Calculations on ReMoS4 in Pm, monoclinic (+1% (001) biaxial strain) with PBE+D3(BJ) yield a mean atomic volume of 17 Å^3/atom. When unstrained RbBr (Fm-3m) is measured, the volume is 40.65 Å³/atom (diffraction). With PET-OMat-S+D3(BJ) (machine-learned potential), we obtain for RbBr in Pm-3m, cubic (-2% (001) biaxial strain) a mean atomic volume of 34 Å^3/atom. With AM05, we obtain for AlTi in P-6m2, hexagonal a mean atomic volume of 16 Å^3/atom. Calculations on Ir4ScSm in F-43m, cubic with PET-OMat-S (machine-learned potential) yield a mean atomic volume of 18 Å^3/atom. Calculations on SnZrPb2O6 in Amm2, orthorhombic (-0.75% (100) biaxial strain) with PET-OMAD-S (machine-learned potential) yield a mean atomic volume of 14 Å^3/atom. With GGA-PBEsol, we obtain for CdSiN2 in Cm, monoclinic a mean atomic volume of 12 Å^3/atom. With GGA-PBEsol, we obtain for WSiC2 in P63mc, hexagonal (under 5 GPa pressure) a mean atomic volume of 11 Å^3/atom. With DFT-LDA, we obtain for Ti3IrSi4 in Pm a mean atomic volume of 14 Å^3/atom. In the lab, PtCs2C2 (P-3m1) shows a volume of 28.71 Å³/atom (diffraction). Calculations on PtCs2C2 in P-3m1, trigonal with GGA-PBE yield a mean atomic volume of 30 Å^3/atom. Experimentally, AuIn2 (Fm-3m) has a volume of 22.91 Å³/atom (diffraction). Calculations on AuIn2 in Fm-3m with SevenNet-0 (machine-learned potential) yield a mean atomic volume of 25 Å^3/atom. With GGA-PBEsol, we obtain for ordered In0.5Al0.5O in R-3m, rhombohedral a mean atomic volume of 12 Å^3/atom. In experiments on MnLi2F6 (P-3m1), the volume is 10.44 Å³/atom (diffraction). Calculations on MnLi2F6 in P42/mnm, tetragonal with MACE-MPA-0 (machine-learned potential) yield a mean atomic volume of 11 Å^3/atom. In the lab, AlAs (F-43m) shows a volume of 22.67 Å³/atom (diffraction). With PET-MAD-S 1.6 (machine-learned potential), we obtain for rock-salt AlAs in Fm-3m, cubic a mean atomic volume of 18 Å^3/atom. With GGA-PBEsol, we obtain for Ca2SbH in P-6m2, hexagonal (under 6 GPa pressure) a mean atomic volume of 28 Å^3/atom. With PET-OMat-S (machine-learned potential), we obtain for Na2PF in P-6m2, hexagonal (under 5 GPa pressure) a mean atomic volume of 17 Å^3/atom. In the lab, PbTe (Fm-3m) shows a volume of 29.18 Å³/atom (diffraction). Calculations on PbTe in P63/mmc with GGA-PBE yield a mean atomic volume of 36 Å^3/atom. As measured, Se (P21/c) has a volume of 28.47 Å³/atom (173 K, diffraction). With r2SCAN+D3(BJ), we obtain for Se in P3221, trigonal a mean atomic volume of 28 Å^3/atom. With GGA-PBEsol, we obtain for Fe2LaBaO6 in Fm-3m, cubic a mean atomic volume of 11 Å^3/atom. With GGA-PBEsol, we obtain for Zr2SrSnO6 in Amm2, orthorhombic a mean atomic volume of 14 Å^3/atom. With GGA-PBE, we obtain for Mn21Ge2C6 in Fm-3m, cubic a mean atomic volume of 10 Å^3/atom. With GGA-PBEsol, we obtain for Ge2SiN4 in I-42d, tetragonal (-1% (001) biaxial strain) a mean atomic volume of 11 Å^3/atom. With GFN1-xTB (tight binding), we obtain for Ga3AlP4 in Amm2 (at 1.5 GPa) a mean atomic volume of 22 Å^3/atom. With PET-MAD-S 1.6 (machine-learned potential), we obtain for InB3N4 in P3m1, trigonal a mean atomic volume of 8 Å^3/atom. Calculations on CoRu7 in Amm2, orthorhombic (under uniaxial strain of +0.5% in the [001] direction) with GGA-PBEsol yield a mean atomic volume of 13 Å^3/atom.